Computed values

Nb5Ru [#123] by GGA-PBEsol => volume 17 Å³/atom
NbCu2Ga [#123] by GGA-PBEsol => volume 14 Å³/atom
Cu2ZnSnS4 [I-42m], Cr substituting for Zn, 1 in 5 by CAM-B3LYP => calculated widest gap near the Fermi level 3.728 eV, calculated gap between filled and empty levels 3.728 eV, net spin moment of the cell 4 μB, largest spin moment on one atom 3.460 μB
BaAlInPo4 [#23] by GGA-PBEsol => bulk modulus 24 GPa
MoCoNi2Si5 [I-4m2] by GGA-PBEsol => density of states within about 0.4 eV of the Fermi level 0.455 states/eV per atom
La3TiSb5 [#193], Sb-site As (8-fold site), 1 out of 20 by r2SCAN+SOC => density of states within about 0.4 eV of the Fermi level 0.315 states/eV per atom
Ga3Al2BAs6 [#156], neutral missing As atom (site 2 of 6), 48 atoms per supercell, pure elements as reference by MACE-MPA-0 (machine-learned potential) => formation energy 3.1 eV
MgCuIn4 [#140], Cu-site Au, 1 out of 4 by r²SCAN => density of states within about 0.4 eV of the Fermi level 0.278 states/eV per atom
ScSbSe2Te [#8], sheet, 1-layer by r2SCAN+D3(BJ) => cleavage energy 0.4 J/m2
Ca2Ru2BC [#99] by r²SCAN (remark: doubtful) => Poisson's ratio (Hill average) 0.140
Sn2NiF6 [#147] by HISS (remark: doubtful) => hole mass (harmonic mean over directions) 4.102 m_e
ordered TlTe0.5S1.5 [#62], Tl-site Zn, 1 out of 8 by HSE06 => calculated widest gap near the Fermi level 0.511 eV, calculated gap between filled and empty levels 0.000 eV; vs observed: undoped TlTe0.5S1.5 (Pnma): smallest direct gap 1.61 eV (UV/Vis/NIR absorption)
BaPtAl2 [#160] by rMS-RPBEl (remark: doubtful: it includes the strain energy of another functional's geometry) => formation energy -0.7 eV/atom
Y2RuAgC [#123], Y-site Zr, 1 out of 12 by HSE03 => density of states within about 0.4 eV of the Fermi level 0.381 states/eV per atom
Ga4N2PAs [#8], neutral N antisite on the P site, 32 atoms per supercell by r²SCAN => mean outward shift of the defect site's first shell of neighbours -0.242 Å, largest shift of a host atom 0.286 Å
NaCNS (010) surface [#62], 10.0 Å thick layer by r2SCAN+D3(BJ) => electron affinity 1.3 eV